optB88-vdW predicts that tetragonal Hf$_{2}$TiC$_{3}$ (space group I4/mmm) has a density of states within about 0.2 eV of the Fermi level of 0.136 states/eV per atom.
PBEsol predicts that monoclinic Ti$_{2}$Nb$_{3}$N$_{5}$ (space group C2/m) (+1% uniaxial strain along [100]) has a density of states within about 0.2 eV of the Fermi level of 0.423 states/eV per atom, an energy relative to the unstrained cell of 0.903 meV/atom and a uniaxial stress, positive in tension of 3.094 GPa.
LAK predicts that tetragonal GeBiInSe$_{4}$ (space group I$\bar{4}$m2) has a density of states within about 0.2 eV of the Fermi level of 0.123 states/eV per atom.
rev-vdW-DF2 gives TiAl3-type TaNi$_{3}$ a density of states within about 0.2 eV of the Fermi level of 0.382 states/eV per atom and a mean Fermi velocity of 4.336 10⁵ m/s.
PBEsol gives tetragonal niobium(IV) sulfide (space group I4$_{1}$/amd) a density of states within about 0.2 eV of the Fermi level of 0.367 states/eV per atom.
LDA predicts that rhombohedral Zr$_{2}$CN (space group R$\bar{3}$m) (on the lattice of Ti2CN) has a density of states within about 0.2 eV of the Fermi level of 0.216 states/eV per atom and a mean Fermi velocity of 9.059 10⁵ m/s.
RPBE predicts that tetragonal La$_{2}$RuAlO$_{6}$ (space group P4/mmm) (at 6 GPa) has a density of states within about 0.2 eV of the Fermi level of 0.346 states/eV per atom.
PBEsol predicts that cubic SbO (space group Pm$\bar{3}$m) (remark: doubtful) has a density of states within about 0.2 eV of the Fermi level of 0.247 states/eV per atom.
PBEsol gives rhombohedral cadmium tin diarsenide (space group R$\bar{3}$m) a density of states within about 0.2 eV of the Fermi level of 0.546 states/eV per atom, a mean Fermi velocity of 7.867 10⁵ m/s, a shear modulus (Hill average) of 29.12 GPa, a Young's modulus (Hill average) of 77.14 GPa, an energy relative to the I-42d structure of 77.69 meV/atom and a Poisson's ratio (Hill average) of 0.325. As measured, CdSnAs2 (I-42d) has a Young's modulus of 75.3 GPa.
PBEsol predicts that tetragonal Y$_{2}$PdInSn$_{4}$ (space group P4/mmm) (+1.5% uniaxial strain along [110]) has a density of states within about 0.2 eV of the Fermi level of 0.494 states/eV per atom, an energy relative to the unstrained cell of 1.063 meV/atom and a uniaxial stress, positive in tension of 0.996 GPa.
rSCAN predicts that cubic nickel disilicide (space group Fm$\bar{3}$m) has a density of states within about 0.2 eV of the Fermi level of 0.272 states/eV per atom and a mean Fermi velocity of 6.680 10⁵ m/s.
r²SCAN+rVV10 predicts that IrPt2NiSi2 (space group R-3m) (at 2 GPa) has a density of states within about 0.2 eV of the Fermi level of 0.569 states/eV per atom.
PBEsol gives cubic Li$_{2}$IrCd (space group F$\bar{4}$3m) a density of states within about 0.2 eV of the Fermi level of 0.337 states/eV per atom, a mean Fermi velocity of 5.484 10⁵ m/s, a shear modulus (Hill average) of 21.90 GPa, a Young's modulus (Hill average) of 60.50 GPa, an elastic constant C11 of 91.13 GPa and an elastic constant C12 of 81.63 GPa.
LDA gives orthorhombic Fe$_{2}$CoNi (space group Pmmm) (-2% biaxial strain in the (001) plane) a density of states within about 0.2 eV of the Fermi level of 1.620 states/eV per atom, a mean Fermi velocity of 2.052 10⁵ m/s, a spin polarisation near the Fermi level of 29.42 %, a largest spin moment on one atom of 1.576 μB and a mean in-plane stress, positive in tension of -11.52 GPa.
LDA predicts that hexagonal PbMgSe$_{2}$ (space group P$\bar{6}$m2) (remark: doubtful) has a density of states within about 0.2 eV of the Fermi level of 0.315 states/eV per atom.
r2SCAN predicts that rhombohedral MgAc$_{4}$HgGe$_{2}$ (space group R$\bar{3}$m) has a density of states within about 0.2 eV of the Fermi level of 0.863 states/eV per atom.
PBE predicts that hexagonal WReS$_{2}$Te$_{2}$ (space group P$\bar{6}$m2) has a density of states within about 0.2 eV of the Fermi level of 0.403 states/eV per atom.
PBEsol predicts that tetragonal Mn$_{4}$AuZn$_{3}$ (space group P4/mmm) has a density of states within about 0.2 eV of the Fermi level of 0.636 states/eV per atom, a spin polarisation near the Fermi level of -34.45 % and a largest spin moment on one atom of 3.613 μB.
revPBE gives orthorhombic BeZn$_{2}$Se$_{3}$ (space group Immm) (remark: doubtful) a density of states within about 0.2 eV of the Fermi level of 0.193 states/eV per atom.
LDA predicts that Ba3P (space group P63/mcm) (at 4 GPa) has a density of states within about 0.2 eV of the Fermi level of 0.814 states/eV per atom.
LDA predicts that tetragonal SrPbTi$_{2}$S$_{6}$ (space group P4/mmm) (at 1 GPa) has a density of states within about 0.2 eV of the Fermi level of 0.301 states/eV per atom.
LDA predicts that NiSi (space group P4/mmm) has a density of states within about 0.2 eV of the Fermi level of 0.400 states/eV per atom.
PBE gives monoclinic Ir$_{2}$PtNiSi$_{4}$ (space group Pm) (-3% biaxial strain in the (001) plane) a density of states within about 0.2 eV of the Fermi level of 0.208 states/eV per atom.
PBEsol gives tetragonal Sr$_{2}$TiNbO$_{6}$ (space group P4/mmm) (+2.4% uniaxial strain along [110], other dimensions held) a density of states within about 0.2 eV of the Fermi level of 0.198 states/eV per atom, an energy relative to the unstrained cell of 6.418 meV/atom and a uniaxial stress, positive in tension of 7.144 GPa.
SCAN gives hexagonal Zr$_{2}$AgC (space group P6$_{3}$/mmc) (+1% biaxial strain in the (0001) plane) a density of states within about 0.2 eV of the Fermi level of 0.836 states/eV per atom.
revTPSS predicts that cubic vanadium(III) nitride (space group Fm$\bar{3}$m) (at 10 GPa) has a density of states within about 0.2 eV of the Fermi level of 0.808 states/eV per atom and a mean Fermi velocity of 4.456 10⁵ m/s.
rSCAN gives C11b tungsten silicide (-2.25% uniaxial strain along [100]) a density of states within about 0.2 eV of the Fermi level of 0.078 states/eV per atom, an energy relative to the unstrained cell of 8.949 meV/atom and a uniaxial stress, positive in tension of -9.738 GPa.
vdW-DF-C09 predicts that monoclinic ZrTiPd$_{2}$Si$_{4}$ (space group Pm) (+2% biaxial strain in the (100) plane, other dimensions held) has a density of states within about 0.2 eV of the Fermi level of 0.313 states/eV per atom.
PBE predicts that bcc vanadium metal has a density of states within about 0.2 eV of the Fermi level of 1.804 states/eV per atom, a mean Fermi velocity of 3.855 10⁵ m/s, a Drude plasma energy (mean over directions) of 8.009 eV and a resistivity times mean free path, ρλ (mean over directions) of 3.510 10⁻¹⁶ Ω m². Measurements on it find a plasma energy of 5.16 eV (Drude fit by eye to infrared optical constants).
PBE predicts that tetragonal SrSnO$_{2}$S (space group P4/mmm) (remark: doubtful) has a density of states within about 0.2 eV of the Fermi level of 0.071 states/eV per atom.
PBE predicts that a nanosheet of WVS2Te2 (isotropic in-plane strain of +1.5%) has a density of states within about 0.2 eV of the Fermi level of 0.559 states/eV per atom, a largest spin moment on one atom of 0.001 μB, an energy relative to the unstrained cell of 4.833 meV/atom and a mean in-plane stress, positive in tension of 1.593 N/m.
r²SCAN+rVV10 predicts that cubic SrSnNbTiO$_{6}$ (space group F$\bar{4}$3m) (at 5 GPa) has a density of states within about 0.2 eV of the Fermi level of 0.249 states/eV per atom.